RhPrSi in P4/nmm by PET-OMat-S (machine-learned potential) → frequency of the lowest Γ-point optical mode (negative values denote imaginary frequencies) 102.6 1/cm
GeSi5C5Sn in P3m1 by r2SCAN meta-GGA (remark: without LO-TO splitting) → highest Γ-point phonon frequency 879 1/cm
MoNbTa in Imma by r2SCAN+SOC → density of electronic states g(E) within roughly 0.2 eV on either side of the Fermi level 0.449 states/eV per atom
GaIn3P2Sb2 in C2/m, in the In3GaAs2Sb2 lattice by r2SCAN meta-GGA (remark: without LO-TO splitting) → highest Γ-point phonon frequency 207 1/cm
Mg2STe in I-42d, at 3 gigapascals by GW (G0W0 from PBEsol) → computed min. direct gap 3.952 eV
Ta2Se3 in P21/m, +1.2% isotropic strain within the (100) plane by r2SCAN meta-GGA → frequency of the lowest Γ-point optical mode (negative values denote imaginary frequencies) 66.18 1/cm
AgIn2Y3 in P-3m1 by DFT-LDA → density of electronic states g(E) within roughly 0.4 eV on either side of the Fermi level 0.812 states/eV per atom, enthalpy of mixing ΔH_mix from the Pm-3m end members YAg and YIn 11.28 meV per atom
InB4NAs4 in R3m, +2.4% isotropic strain within the (10-10) plane by PBE0 → computed min. direct gap 1.292 eV, energy difference ΔE with respect to the unstrained lattice 16.59 meV per atom, mean in-plane stress (negative in compression) 7.548 GPa
TlRb3Cl4 in I4/mmm, +3% isotropic strain within the (100) plane by r2SCAN+SOC → energy difference ΔE with respect to the unstrained lattice 8.092 meV per atom, mean in-plane stress (negative in compression) 1.118 GPa
Sc2RuGa in P4/mmm, at 1.5 GPa by AM05 → density of electronic states g(E) within roughly 0.2 eV on either side of the Fermi level 0.405 states/eV per atom, average Fermi velocity 5.093 10⁵ m/s
Sn2HfGeN4 in Cm, +2% uniaxial strain along [010] by r2SCAN meta-GGA → a 9.394 Å, b lattice parameter 5.966 Å, cell parameter along the c axis 5.260 Å, mass per unit volume 7.250 g/cc, average nearest-neighbor distance ⟨d_NN⟩ 1.979 Å, shortest bond length from Ge to its first coordination sphere 1.828 Å
Cu2SiS3 in Cmc21, -3% equibiaxial strain in (001), other strain components zero by HSE06 hybrid DFT (remark: without LO-TO splitting) → highest Γ-point phonon frequency 604 1/cm
BiHgOSe in C2 by HSE06 hybrid DFT → computed min. direct gap 2.156 eV
Y4FeRuNi2 in I4/mmm by HSE06 hybrid DFT → density of electronic states g(E) within roughly 0.4 eV on either side of the Fermi level 0.312 states/eV per atom, isotropic shear modulus μ (Hill approximation) 55.53 GPa, VRH Young's modulus 139.4 GPa, VRH Poisson's ratio 0.255, longitudinal acoustic velocity (polycrystalline average) 4.976 km/s, aggregate shear-wave velocity V_S 2.852 km/s
Li2AgPO4 in I-42m by PET-MAD-S 1.6 (machine-learned potential) → single-crystal elastic constant C44 42.94 GPa, VRH Poisson's ratio 0.307, longitudinal acoustic velocity (polycrystalline average) 5.334 km/s, aggregate shear-wave velocity V_S 2.816 km/s, θ_D from the mean sound velocity 423.5 K
hexagonal Be3N2, -1.2% isotropic strain within the (0001) plane by DFT (PBEsol) → energy difference ΔE with respect to the unstrained lattice 3.679 meV per atom, mean in-plane stress (negative in compression) -7.440 GPa
PbGe4O9 in C2 by DFT (PBEsol) → frequency of the lowest Γ-point optical mode (negative values denote imaginary frequencies) 52.13 1/cm
LiScTe2 in P-3m1 by HSE06 hybrid DFT → effective mass of electrons 0.55 m_e
Si7Ge9 in P3m1, [0001] axis strained uniaxially by +0.8% by DFT (PBEsol) → average volume per atom 22 A^3/atom
CsRbSnBrCl3I2 in C2 by r2SCAN meta-GGA (remark: doubtful: the cell and its end members may not have kept one structure) → enthalpy of mixing ΔH_mix from the Fmm2 end members Cs2SnBrCl3I2 and Rb2SnBrCl3I2 -0.893 meV per atom
Zr4Al in I4/m by SevenNet-0 (machine-learned potential) → formation energy -0.2 eV atom⁻¹
AgCsC2 in P4/mmm by B3LYP+SOC (remark: without LO-TO splitting) → highest Γ-point phonon frequency 2033 1/cm; vs lab value: AgCsC2 (P42/mmc): highest zone-centre phonon 1965 cm⁻¹ (powder, Raman)
Cu3Ba in R-3m by SOGGA11 (remark: doubtful) → average Fermi velocity 5.030 10⁵ m/s
W2Ti2C3 in Imm2 by r2SCAN meta-GGA → average volume per atom 11 A^3/atom
AlIn2 in I4/mcm by r2SCAN meta-GGA → a 7.226 Å, cell parameter along the c axis 5.377 Å, mass per unit volume 6.072 g/cc, average nearest-neighbor distance ⟨d_NN⟩ 2.929 Å
Mg6ZnO7 in I4/mmm, +1.6% biaxial strain in the (110) plane by r2SCAN meta-GGA → a 2.984 Å, cell parameter along the c axis 29.93 Å, mass per unit volume 4.029 g/cc, average nearest-neighbor distance ⟨d_NN⟩ 2.082 Å, shortest bond length from Zn to its first coordination sphere 2.082 Å, distance from Zn to its farthest first-shell neighbor 2.173 Å
Au7Cu in Fm-3m by EAM (force field) → average volume per atom 16 A^3/atom
HgCd3S4 in P-43m by r2SCAN meta-GGA (remark: doubtful) → directionally averaged lattice thermal conductivity κ_L at 300 K 3.082 W/(m K), lattice thermal conductivity (κ_xx + κ_yy + κ_zz)/3 at 300 K with one isotope per element 3.144 W/(m K)
GaZnPdRh in F-43m by DFT (PBEsol) → density of electronic states g(E) within roughly 0.2 eV on either side of the Fermi level 0.462 states/eV per atom, average Fermi velocity 5.105 10⁵ m/s, direction-averaged ω_p 5.784 eV, ρ_0λ averaged over transport directions 10.97 10⁻¹⁶ Ω m²
ZnAu2Cu in P4mm by r2SCAN meta-GGA → density of electronic states g(E) within roughly 0.2 eV on either side of the Fermi level 0.255 states/eV per atom, average Fermi velocity 11.94 10⁵ m/s, direction-averaged ω_p 8.134 eV, basal-plane Drude plasma energy ħω_p 8.255 eV, c-axis unscreened plasma energy 7.886 eV, ρ_0λ averaged over transport directions 9.074 10⁻¹⁶ Ω m²
GaFeN8 in P-1 by DFT (PBEsol) → density of electronic states g(E) within roughly 0.4 eV on either side of the Fermi level 0.225 states/eV per atom, isotropic shear modulus μ (Hill approximation) 152.3 GPa, VRH Young's modulus 373.9 GPa, highest Gamma-point phonon wavenumber of the calculated cell 1221 1/cm, VRH Poisson's ratio 0.227, longitudinal acoustic velocity (polycrystalline average) 9.249 km/s
Al3GaTi2 in R-3m by PET-MAD-S 1.6 (machine-learned potential) → average volume per atom 16 A^3/atom